tetragonal CoPt₂Ni₅ (I4/mmm), -1.5% [001] uniaxial strain / LDA / density of states within about 0.2 eV of the Fermi level: 1.468 states/eV per atom / spin polarisation near the Fermi level: -60.50 % / largest spin moment on one atom: 1.813 μB
Pb2SSe (P4/mmm) / AM05 / volume: 27.4 Å³/atom
rhombohedral AuGaSTe (R3m) / LDA (remark: doubtful: it includes the strain energy of another functional's geometry) / formation energy: -0.15 eV/atom
tetragonal Bi₂VAsO₈ (I-4) / SCAN / onset of strong absorption (10 per μm): 2.870 eV / reflectance at 589 nm: 20.61 % / refractive index at 589 nm: 2.663 / extinction coefficient at 589 nm: 0.000 / refractive index at 193 nm: 2.474 / extinction coefficient at 193 nm: 1.532
Cd2GeTe4 (I-42m) / TASK (remark: doubtful) / mean electron effective mass: 0.88 m_e
InSeBr (P63mc) / DD-r2SCANH / calculated band gap: 3.06 eV
tetragonal Zn₈Ag (I4/mmm) / r²SCAN / density: 7.968 g/cm³ / mean distance to the nearest neighbour: 2.696 Å / lattice constant a: 8.260 Å / lattice constant c: 3.854 Å / mean distance from the Zn site to its 12 nearest neighbours: 2.740 Å
orthorhombic Hf₄Au₄BiSb₃ (Fmm2) / HSE06+D3(BJ) / calculated band gap: 0.00 eV
tetragonal WCr₂PtC (P4/mmm), biaxially strained by +1% in the (001) plane, cell otherwise fixed / r²SCAN / density of states within about 0.4 eV of the Fermi level: 0.692 states/eV per atom / largest spin moment on one atom: 1.975 μB / energy relative to the unstrained cell: 4.264 meV/atom / mean in-plane stress, positive in tension: 5.072 GPa
trigonal NbW₃SSe₇ (P3m1) / GFN1-xTB (tight binding) / density of states within about 0.4 eV of the Fermi level: 0.329 states/eV per atom
monoclinic TiSn₂S₄Se₂ (Cm) / PET-MAD-S 1.6+D3(BJ) (machine-learned potential) / volume: 23.1 Å³/atom
orthorhombic YCu₂Si (Cmcm) / PET-OMAD-S (machine-learned potential) (remark: without LO-TO splitting) / highest zone-center phonon frequency: 331 cm-1
tetragonal Ta₄N₅ (I4/m), biaxially strained by -3% in the (100) plane, cell otherwise fixed / r²SCAN / mean distance to the nearest neighbour: 2.058 Å / shortest distance from Ta to its first shell of neighbours: 2.030 Å / longest distance from Ta to its first shell of neighbours: 2.204 Å
rhombohedral MgLa₂HfO₆ (R-3), at the lattice parameters of MgLa₂GeO₆ / HSE / calculated smallest direct gap: 6.544 eV / hole mass (harmonic mean over directions): 1.009 m_e
cubic SnP₂ (Pa-3) / GGA-PBEsol / bulk modulus: 76 GPa
cubic MgAu₂Ga (Fm-3m) / revTPSS (remark: doubtful) / mean Fermi velocity: 11.23 10⁵ m/s
orthorhombic IrSn₄ (Ccce) / vdW-DF2 / calculated band gap: 0.00 eV; vs measured: IrSn4 (I41/acd): band gap 0 eV (a metal, no gap)
triclinic Sr₄As₂ClBr (P-1) / GGA-PBEsol / calculated band gap: 0.45 eV
La4CoBi2 (P21/m) / SevenNet-l3i5 (machine-learned potential) (remark: doubtful: it relaxed to a cell whose proportions differ from the given one's by over 8%; without LO-TO splitting) / highest zone-center phonon frequency: 226 cm-1
VW3Se8 (Imm2) / GFN1-xTB (tight binding) / volume: 18.0 Å³/atom
tetragonal LaW₂SiGeC (P4mm) / HSE / calculated band gap: 0.00 eV
cubic SrSe (Pm-3m), at the lattice parameters of BaSe / LDA / mean electron effective mass: 0.38 m_e
monoclinic C₇H₄I₂O (P2₁) / rVV10 / volume: 14.7 Å³/atom
CdHgSTe (P3m1), +1% biaxial strain in the (11-20) plane / GGA-PBEsol / volume: 29.8 Å³/atom
trigonal Fe₅Si (P-3m1), biaxially strained by +1% in the (0001) plane, cell otherwise fixed / GGA-PBEsol / energy relative to the unstrained cell: 3.381 meV/atom / mean in-plane stress, positive in tension: 5.413 GPa
orthorhombic PdS₂ (Pnnm), biaxially strained by +1.2% in the (100) plane / PBEsol+DMFT / largest lasting moment of a d shell in the paramagnet: 0.113 μB / largest instantaneous moment of a d shell: 0.910 μB / mass enhancement of the quasiparticles: 1.151
Ba3RuO6 (C2/m) / LDA (remark: doubtful: the smearing may have much effect on the result) / net magnetic moment: 0.17 μB/atom
rhombohedral Pb₂Se₃ (R-3m), at the lattice parameters of Sn₂Se₃ / r2SCAN+rVV10 / mean distance to the nearest neighbour: 2.855 Å / mean distance from the Pb site to its 6 nearest neighbours: 2.913 Å
Hf3FeIr2 (P4/mmm), on the lattice of Hf3FeCo2 / GGA-PBEsol (remark: doubtful) / net magnetic moment: 0.13 μB/atom
Y3ScGa2Se6 (Cm), -0.8% biaxial strain in the (100) plane / HSE / density of states within about 0.4 eV of the Fermi level: 0.401 states/eV per atom / energy relative to the unstrained cell: 1.020 meV/atom / mean in-plane stress, positive in tension: -0.834 GPa
bronze-phase TiO₂, +2.25% shear deformation between [001] and [010] / GFN1-xTB (tight binding) (remark: doubtful) / hole mass (harmonic mean over directions): 2.769 m_e; vs measured: unstrained TiO2 (anatase, I41/amd): hole mass 0.8 m_e (298 K)
monoclinic C₁₀H₁₀Cl₆IN₂P (C2/m) / r2SCAN+D3(BJ) / density: 1.999 g/cm³ / mean distance to the nearest neighbour: 1.390 Å / lattice constant a: 13.71 Å / lattice constant b: 6.760 Å / lattice constant c: 9.582 Å / β of the conventional cell: 98.23 °